TaRu3Ge2 (tantalum ruthenium germanide) in P4/mmm by DFT-r2SCAN => computed E_gap 0.00 eV
AgFPbTe in P4/nmm, 6 GPa by DFT-HSE06 => computed E_gap 1.31 eV
Sr2GeO4 in I4/mmm, +1.5% biaxial strain in the (001) plane, other dimensions held by HSEsol => computed E_gap 4.18 eV
Mg2IrPtCu4 intermetallic in I4/mmm by DFT-HSE06 => computed E_gap 0.00 eV
Pb4SnTe5 in R-3m, -1% biaxial strain in the (0001) plane by HSEsol => computed E_gap 0.76 eV [experiment: Pb0.8Sn0.2Te (alloy, Fm-3m): band gap 0.21 eV (300 K, p-type, near-surface region, from extrapolation of capacitance curve, electrolyte capacitance-voltage)]
RbAgGaF6 in C2 by DFT-HSE06 => computed E_gap 0.00 eV
Al3BNP3 in Cm, 4 GPa by DFT-r2SCAN => computed E_gap 0.52 eV
cadmium metaarsenate (CdAs2O6) in P-31m, at the lattice parameters of MgAs2O6 by DFT-HSE06 => computed E_gap 4.68 eV
FrOsF6 (francium osmium fluoride) in R-3 by DFT-PBEsol => computed E_gap 1.29 eV
AlAsB2P2 in I-4m2, biaxially strained by -1% in the (001) plane by HSEsol => computed E_gap 1.09 eV
Ga2GeN4Zn in I-42m, +4.5% (001) biaxial strain, out-of-plane dimension fixed by DFT-HSE06 => computed E_gap 2.27 eV [experiment: unstrained Ga2GeN4Zn (alloy, P63mc): band gap 3.02 eV]
Mg2CdHgSe4 (magnesium cadmium mercury selenide) in Pm, biaxially strained by +1.5% in the (100) plane by DFT-HSE06 => computed E_gap 1.73 eV
FeNi7 intermetallic in Fm-3m, at the lattice parameters of FePd7 by DFT-PBEsol => computed E_gap 0.00 eV
rock-salt CaTe in Fm-3m by SG4 => computed E_gap 1.29 eV [experiment: optical gap 4.1 eV]
ordered In0.25Ga0.75N in Pmm2, 16 GPa by DFT-HSE06 => computed E_gap 2.48 eV [experiment: In0.25Ga0.75N (alloy, P63mc): band gap 2.55 eV (film, 105 nm, 295 K, optical transmission)]
Ta3Pd2 intermetallic in I4/mmm, biaxially strained by +2% in the (001) plane by DFT-HSE06 => computed E_gap 0.00 eV
YScIn2N4 (yttrium scandium indium nitride) in Pmm2, under uniaxial strain of -3% in the [001] direction by GW (G₀W₀@HSE06) => computed E_gap 2.66 eV
Cu2S3Si in Cmc21, biaxially strained by -3% in the (001) plane by PBEsol+D3(BJ) => computed E_gap 1.13 eV [experiment: unstrained Cu2S3Si (Cc): band gap 2.56 eV (powder)]
Al5AsInSb5 in P3m1, biaxially strained by -1.5% in the (11-20) plane by DFT-r2SCAN => computed E_gap 0.81 eV
ordered Mg0.5Zn0.5Se in P-4m2, 6 GPa by DFT-r2SCAN => computed E_gap 2.80 eV
CaMgZnAl intermetallic in F-43m, 4.5 GPa by OFR2 => computed E_gap 0.00 eV
Mo2IrRh in P4/mmm by optPBE-vdW => computed E_gap 0.00 eV
NaAlHfO4 in I-4 by DFT-HSE06 => computed E_gap 5.71 eV
polar orthorhombic zirconium(IV) oxide by DFT-HSE06 => computed E_gap 5.50 eV [experiment: ZrO2 (phase not stated): band gap 5.8 eV]